formula, symmetry, lab value, theory, remark, atomic volume [Å3/atom]
manganese cobalt gallium nitride Mn₂CoGaN, "P4/mmm, tetragonal", -, PBE, -, 10.8
titanium aluminum oxide TiAl₃O₆, "R3, rhombohedral", -, PBEsol, -, 9.1
WC-type TaC, "P6̄m2, hexagonal", TaC (Fm-3m): volume 11.04 Å³/atom (diffraction), PBEsol, -, 11.3
Sn₂Si₃Ge, "Cm, monoclinic", -, PBE, -, 25.6
HgCdTe2, P-4m2, -, revPBE+D3(BJ), -, 34.6
tin sulfide SnS₂, "I4̄2d, tetragonal", -, PBE, -, 30.7
WIrO4, Cmmm, -, PET-OMat-S (machine-learned potential), doubtful: it relaxed to a cell whose proportions differ from the given one's by over 8%, 11.5
In₆Te₂Se₃S, "Cm, monoclinic", -, PBE+D3(BJ), -, 30.7
scandium gallium oxide ScGaO₃, "R3c, rhombohedral", -, SevenNet-l3i5+D3(BJ) (machine-learned potential), -, 10.8
aluminum indium gallium arsenide AlInGaAs₃, "Cc, monoclinic", -, PBEsol, -, 24.4
rhombohedral SbI3, R-3, volume 42.20 Å³/atom (diffraction), r²SCAN+D3(BJ), -, 41.6
GaTlSeS, "Fmmm, orthorhombic", -, PBE, -, 26.5